## GeWTe3, sheet
PBE results
ionization potential: 4.32 eV

## Mo7WN8 [Cm, No. 8], -1.5% biaxial strain parallel to (010)
r2SCAN results
density of states within about 0.4 eV of the Fermi level: 0.344 states/eV per atom
energy relative to the unstrained cell: 9.843 meV/atom
mean in-plane stress, positive in tension: -9.324 GPa

## Al4P3As [P-4m2, No. 115]
SevenNet-l3i5 (machine-learned potential) results
volume: 21.4 Å³ per atom

## L12 triiron aluminide, nonmagnetic calculation
WC results
density of states within about 0.4 eV of the Fermi level: 2.215 states/eV per atom

## iron digermanide (FeGe2) [Fmmm, No. 69], +2% biaxial strain parallel to (110)
RPBE results
remark: doubtful: the run may have ended in a false, metastable or unconverged electronic or spin state
density of states within about 0.4 eV of the Fermi level: 0.452 states/eV per atom
largest spin moment on one atom: 1.452 μB
experiment: unstrained FeGe2 (I4/mcm): ordered moment 1 μB (for Fe, 4.2 K, approximate)

## PbNi2Co2Ge [P3m1, No. 156]
CHGNet 0.3.0 (machine-learned potential) results
remark: doubtful: it relaxed to a cell whose proportions differ from the given one's by over 8%
volume: 14.3 Å³ per atom

## WIn6O12 [R-3, No. 148], [1-100] axis strained by +1%, remaining dimensions unchanged
r2SCAN results
mean distance to the nearest neighbour: 2.030 Å
shortest distance from O to its first shell of neighbours: 1.932 Å
longest distance from O to its first shell of neighbours: 2.259 Å

## ZnCuMg2O4 [P4mm, No. 99]
PBE results
computed band gap: 0.00 eV

## PbGe2SnTe5 [P3m1], P3m1 order with 30% unlike pairs
MS2 results
density of states within about 0.4 eV of the Fermi level: 0.477 states/eV per atom

## Hf2SrPbO6 [Pmm2, No. 25]
PBE results
remark: doubtful
hole mass (harmonic mean over directions): 1.748 m_e

## InSc2Y2N5 [R3m, No. 160]
LDA results
remark: doubtful: it includes the strain energy of another functional's geometry
energy of formation: -1.78 eV per atom

## Rh6B2Sn5 [P-62m, No. 189], +1.6% strain applied along the [11-20] axis
PBEsol results
density of states within about 0.4 eV of the Fermi level: 0.308 states/eV per atom
energy relative to the unstrained cell: 2.397 meV/atom
uniaxial stress, positive in tension: 3.136 GPa

## beta-silicon nitride, +3.6% strain applied along the [11-20] axis
PET-OMat-S (machine-learned potential) results
volume: 10.8 Å³ per atom
experiment: unstrained Si3N4 (P63/m): volume 10.42 Å³/atom (diffraction)

## AlMgSe2I [P2/m, No. 10]
TPSS results
energy of formation: -0.77 eV per atom

## zinc-blende SiGe [F-43m]
RPBE results
volume: 22.8 Å³ per atom

## lanthanum tantalate (LaTaO4) [P-4m2, No. 115]
PET-MAD-S 1.6+D3(BJ) (machine-learned potential) results
volume: 12.3 Å³ per atom
experiment: LaTaO4 (Cmc21): volume 13.70 Å³/atom (diffraction)

## BiLaLi2S4 [C2/m, No. 12]
PET-MAD-S 1.6+D3(BJ) (machine-learned potential) results
shear modulus (Hill average): 22.86 GPa
Young's modulus (Hill average): 58.91 GPa
Poisson's ratio (Hill average): 0.288
longitudinal speed of sound in a polycrystal: 4.052 km/s
transverse speed of sound in a polycrystal: 2.210 km/s
elastic Debye temperature: 263.0 K

## Ge5SiN8 [Pm, No. 6], -0.5% strain applied along the [010] axis
PBEsol results
remark: doubtful
hole mass (harmonic mean over directions): 4.864 m_e

## sulfur (S) [P3121, No. 152]
PBE results
elastic constant C33: 92.62 GPa
elastic constant C44: 0.80 GPa
Poisson's ratio (Hill average): 0.251
experiment: S (amorphous, glassy): Poisson's ratio 0.379 (273 K)

## AlNb4C3 [P63/mmc, No. 194], at a pressure of 8 GPa
WC results
density of states within about 0.4 eV of the Fermi level: 0.284 states/eV per atom

## iron (Fe) [I4/mmm, No. 139], -1% biaxial strain parallel to (001)
PBE results
density of states within about 0.4 eV of the Fermi level: 1.203 states/eV per atom
largest spin moment on one atom: 1.589 μB
energy relative to the unstrained cell: 3.455 meV/atom
mean in-plane stress, positive in tension: -5.068 GPa
experiment: unstrained Fe (γ, Fm-3m): ordered moment 0.7 μB (for Fe, neutron diffraction)

## NbPbO3 [Pm-3m, No. 221]
MACE-MPA-0 (machine-learned potential) results
shear modulus (Hill average): 46.56 GPa
Young's modulus (Hill average): 128.3 GPa
elastic constant C11: 269.0 GPa
elastic constant C12: 129.0 GPa
elastic constant C44: 35.23 GPa
Poisson's ratio (Hill average): 0.378

## Bi2Cu2AgNi3 [Pmm2, No. 25]
PBE results
volume: 16.3 Å³ per atom

## Zr2CN [Fmmm, No. 69]
PBE results
volume: 12.7 Å³ per atom